First-principles data

Crystal & Symmetry & Case & Functional & Remark & Result & measured \\
\hline
ordered Cd$_{0.5}$Zn$_{0.5}$S$_{0.5}$Se$_{0.5}$ (11$\bar{2}$0) & R3m & 10.0 Å thick & r²SCAN & - & surface energy 0.29 J/m2 & - \\
CuCo$_{2}$S$_{4}$ & I4$_{1}$/amd & neutral V$_{Cu}$, 28-atom host supercell & GGA-PBE & - & mean outward shift of the defect site's first shell of neighbours 0.004 Å; largest shift of a host atom 0.025 Å & - \\
Pt$_{2}$Ni & - & (0001)-oriented slab, ~13 Å slab cut parallel to {111} of the cubic parent structure, with Rh occupying the outermost Pt sites & GGA-PBEsol & - & density of states within about 0.2 eV of the Fermi level 1.413 states/eV per atom; spin polarisation near the Fermi level -27.99 %; largest spin moment on one atom 0.921 μB & - \\
GaPSe$_{4}$ & I$\bar{4}$ & - & GGA-PBE & - & volume 27.9 Å³/atom & - \\
Sr2Cl2BrI & R3m & (11-20) surface, 4.8 Å film & PBE+D3 & - & electron affinity 2.26 eV & - \\
pretulite (ScPO$_{4}$) & - & - & RPBE & doubtful: it includes the strain energy of another functional's geometry & formation energy -2.62 eV/atom & - \\
ordered W$_{0.25}$Mo$_{0.75}$S$_{2}$ & Pmm2 & Cr$_{Mo}$ (site 3 of 3), 1 out of 6 & PET-OMat-S+D3(BJ) (machine-learned potential) & - & substitution energy 0.71 eV & - \\
KCrSb2S7 & C2 & - & PBEsol0 & - & magnetic moment 0.27 μB/atom & - \\
ScNbC$_{2}$ & R$\bar{3}$m & - & PET-OMAD-S (machine-learned potential) & - & bulk modulus 214 GPa & - \\
MoSeTe & C2/m & sheet, 2 layers & rev-vdW-DF2 & - & mean distance to the nearest neighbour 2.601 Å; height between the outermost atoms 10.57 Å; mean spacing of the layers 6.897 Å & - \\
HfNbS$_{4}$ & P2/m & atomically thin sheet, 4 ML & PBE+D3(BJ) & - & mean distance to the nearest neighbour 2.485 Å; height between the outermost atoms 20.24 Å; mean spacing of the layers 5.733 Å & - \\
C40 NbSi2 & P6422 & (0001) surface, 8.8 Å film & RPBE & - & density of states within about 0.2 eV of the Fermi level 0.801 states/eV per atom & - \\
Nb2SnPtS8 & - & sheet & RPBE & - & density of states within about 0.4 eV of the Fermi level 0.441 states/eV per atom & - \\
InS & R3m & atomically thin sheet, 2 ML & PBE+D3(BJ) & - & mean distance to the nearest neighbour 2.532 Å; height between the outermost atoms 13.23 Å; mean spacing of the layers 8.053 Å & - \\
delafossite AgInO$_{2}$ & R$\bar{3}$m & - & HSE06@PBE & - & calculated band gap 1.52 eV & band gap 1.92 eV (α, delafossite) \\
Ti2RuCu & P4/mmm & (110) surface, 8.6 Å film & GGA-PBEsol & - & surface energy 2.14 J/m2 & - \\
ordered Sc$_{0.6}$Ga$_{0.4}$N & C2/m & - & GGA-PBE & - & electron effective mass 0.48 m_e & - \\
3R graphite (C) & - & - & rev-vdW-DF2 & - & volume 8.7 Å³/atom & volume 8.74 Å³/atom (diffraction) \\
In$_{4}$Ga$_{2}$Se$_{3}$S$_{3}$ & - & atomically thin sheet & PET-MAD-S 1.6 (machine-learned potential) & - & energy of mixing from In2GaSe3 and In2GaS3 as such sheets 6.991 meV/atom & - \\
ordered SrZr$_{0.5}$Ti$_{0.5}$O$_{3}$ (100) & I4/m & 5.6 Å thick & GGA-PBEsol & - & electron affinity 1.81 eV & - \\
ordered Sn$_{0.5}$Ge$_{0.5}$S$_{2}$ & I4$_{1}$/a & Sb$_{Ge}$, 1 out of 10 & PBE0 & doubtful & net spin moment of the cell 1 μB & - \\
ordered Cs$_{0.5}$Rb$_{0.5}$ (110) & Pm$\bar{3}$m & 12.2 Å thick & DFT-LDA & - & calculated band gap 0.00 eV & - \\
α-quartz SiO2 & P3121 & (10-10) surface, 5.7 Å film & HSE06+D3(BJ) & - & calculated smallest direct gap 5.146 eV & bulk SiO2 (P42/mnm): optical gap 8.75 eV (single crystal, 290 K, optical absorption threshold) \\
Pt4SiGe & I41/amd & - & PET-OMat-S (machine-learned potential) & - & formation energy -0.55 eV/atom & - \\
In$_{2}$GaAs$_{2}$Sb & P3m1 & - & MACE-MPA-0 (machine-learned potential) & - & formation energy -0.18 eV/atom & - \\
TiSnS$_{3}$Te & P3m1 & neutral Te$_{i}$, 24-atom simulation cell, with respect to the elemental phases & optB88-vdW & doubtful: it includes the strain energy of another functional's geometry & formation energy 2.98 eV & - \\
Pd$_{3}$Pt$_{3}$Si$_{2}$Ge & Pm & - & PET-OMat-S (machine-learned potential) & - & formation energy -0.63 eV/atom & - \\
Si$_{8}$Ge$_{3}$C & Pm & - & PET-MAD-S 1.6 (machine-learned potential) & doubtful: the cell and its end members may not have kept one structure & energy of mixing from Si2C and Si2Ge in the Pm structure 62.97 meV/atom & - \\
AuCuAl$_{4}$ (100) & I422 & 6.1 Å thick & GGA-PBEsol & - & surface energy 1.25 J/m2 & - \\
cubic CdS (110) & F$\bar{4}$3m & 10.5 Å thick & GGA-PBE & - & ionization potential 5.97 eV & CdS (phase not stated): ionisation energy 6.7 eV (single crystal, (110) face, 1x1 surface) \\
B1 LaAs & - & Ca$_{La}$, 12.5% Ca doping & GGA-PBE & - & lattice constant a 6.179 Å; mean distance from the doped site to its 6 nearest neighbours 3.095 Å; change in volume per atom -0.735 % & - \\
FeRh2Sb & I4/mmm & (100) surface, 4.0 Å film & GGA-PBE & - & magnetic moment 0.91 μB/atom & - \\